Calculated properties

In experiments on SrZnO2 (Pnma), the band gap is 3.95 eV (nanostructure, optical absorption edge). At the r2SCAN+D4 level, the (010) surface of SrZnO2 (space group Pnma) (6.6 Å film) shows a theoretical min. direct gap of 2.094 eV. According to GGA-PBEsol, orthorhombic Ti6AuGa5 (001) (space group Immm) (17.7 Å thin film) has an E_vac − EF of 4.16 eV. According to r2SCAN+rVV10, Au_Ag⁰ in monoclinic AuAgCuIn3 (space group C2/m) (simulation box of 36 atoms) has a N(E) within ~0.4 eV of EF of 0.319 states/eV per atom. According to PET-OMat-S (machine-learned potential), cubic Mo12SnPb3 (space group Fm-3) has an average volume per atom of 17.1 Å³/atom. According to r2SCAN+SOC, V_Mg⁰ in tetragonal MgLa2YO (space group P4/mmm) (40-atom simulation cell, with respect to the elemental phases) has a formation energy E_f of 2.02 eV. At the HSE level, tetragonal CaNiRuGe2 (space group I-4m2) shows a N(E) within ~0.4 eV of EF of 0.267 states/eV per atom. At the HSE level, the (100) surface of Ni5Ga2Si (space group I4/mmm) (9.1 Å film) shows an E_vac − EF of 4.81 eV. At the GGA-PBEsol level, Si substituting for As (site 2 of 3) in Sr2MnCu3As4 (space group P-4m2) (1 in 16) (remark: not the ground state) shows a substitution energy of 0.30 eV. At the BEEF-vdW level, tetragonal In2NbVO8 (space group I-4) (remark: doubtful: the cell and its end members may not have kept one structure) shows a mixing energy relative to InVO4 and InNbO4 in the I41/a structure of -1.836 meV atom⁻¹. According to SOGGA11, H_i⁰ in rhombohedral KLaIn2Cl6 (space group R3) (simulation box of 30 atoms) has a theoretical largest gap near EF of 1.306 eV and a theoretical energy gap between occupied and unoccupied states of 0.828 eV. According to r2SCAN+SOC, tetragonal Y4SiGeS2 (space group I-4m2) has a theoretical band gap of 0.00 eV. According to LDA, trigonal Sr2CN2F2 (11-20) (space group P-3m1) (8.0 Å thin film) has a CBM depth below vacuum of 1.59 eV. According to BEEF-vdW, RuB2 (space group Pmmn) has a N(E) within ~0.4 eV of EF of 0.253 states/eV per atom. According to r²SCAN, O substituting for S (site 4 of 4) in K4PdP2S8 (space group P-1) (1 in 16) has a lattice parameter along the a axis of 6.405 Å, a unit-cell parameter b of 6.845 Å, a c lattice constant of 9.061 Å, an average distance from the impurity site to the 2 nearest atoms of 1.849 Å and a change in cell volume per atom of -1.147 %. According to SOGGA, the (100) surface of HfZr2TiO8 (space group Imm2) (10.1 Å film) (remark: doubtful: it includes the strain energy of another functional's geometry) has a surface energy of 1.05 J/m^2. At the HSE level, Sc_Mo (site 2 of 4) in triclinic Mo4SSeTe6 (space group P1) (site fraction 1/16) (remark: doubtful: it includes the strain energy of another functional's geometry) shows a substitution energy of -1.44 eV. At the r2SCAN+D3(BJ)-ATM level, V_Na⁰ in rhombohedral sodium hexafluorobismuthate (NaBiF6) (space group R-3) (simulation box of 32 atoms) shows a M_tot per cell of 1 μB and a highest spin moment of any atom of 0.116 μB. According to GGA-PBEsol, a (11-20) film of SrAu2Ga2Sn (≈9 Å thick, Au → Ag substitution at the outermost Au sites) (remark: doubtful) has a N(E) within ~0.2 eV of EF of 0.371 states/eV per atom. According to r2SCAN+SOC, Sn substituting for Ge in PdNiGe (space group P4/nmm) (1 in 8) has a N(E) within ~0.4 eV of EF of 0.224 states/eV per atom. At the GGA-PBEsol level, tetragonal UCu2Si2 (100) (space group I4/mmm) (5.8 Å thin film) shows an average distance from each atom to its closest neighbor of 2.454 Å, an extent of the slab's atomic coordinates along the surface normal of 4.031 Å and a shortest interatomic distance d_min of 2.321 Å. According to r²SCAN, the (10-11) face of hexagonal tungsten dinitride (WN2) (space group P6_422) (15.8 Å thin film) has an ionisation energy of 5.36 eV. According to N12, N substituting for C in Sc4C2SSe (space group P-6m2) (1 in 8) has a N(E) within ~0.4 eV of EF of 0.188 states/eV per atom. At the r2SCAN+SOC level, V_In⁰ in tetragonal Mg4Ag3In (space group P4/mmm) (simulation box of 64 atoms) shows a N(E) within ~0.4 eV of EF of 0.257 states/eV per atom. At the GGA-PBEsol level, Sr2Ag6In (space group P-3m1) shows a N(E) within ~0.4 eV of EF of 0.425 states/eV per atom. According to HSE, tetragonal Fe5Ir (space group P4/mmm) has a N(E) within ~0.2 eV of EF of 0.371 states/eV per atom, a spin polarization near the Fermi level of -40.73 % and a highest spin moment of any atom of 3.323 μB. According to MACE-MPA-0+D3(BJ) (machine-learned potential), cubic Ti6InGaSe (space group F-43m) has an average volume per atom of 17.6 Å³/atom. According to r²SCAN, tetragonal Ir3Si (101) (space group I4/mcm) (10.9 Å thin film) has a N(E) within ~0.2 eV of EF of 0.707 states/eV per atom. According to r²SCAN, InGa4P4As (space group Cm) has a lattice parameter along the a axis of 13.06 Å, a unit-cell parameter b of 3.942 Å and a c lattice constant of 9.683 Å. At the GGA-PBEsol level, Co_Pd in rhombohedral Pd2Sn4Sb (space group R-3m) (site fraction 1/8) (remark: doubtful) shows a substitution energy of 1.00 eV. At the MACE-MPA-0+D3(BJ) (machine-learned potential) level, a sheet of trigonal YSiTe3 (space group P-31m) (thickness 1 layer) shows a cleavage energy Ecl of 0.39 J/m^2. At the r²SCAN level, V_In⁰ (site 1 of 2) in tetragonal Zr12In3Ga (space group P4/mmm) (simulation box of 32 atoms) shows an average outward breathing displacement of the defect's nearest neighbours of -0.018 Å and a maximum host-atom displacement of 0.045 Å. According to TM, tetragonal BaIr2Sn2 (space group I4/mmm) (remark: doubtful: it includes the strain energy of another functional's geometry) has a formation energy of -0.42 eV per atom.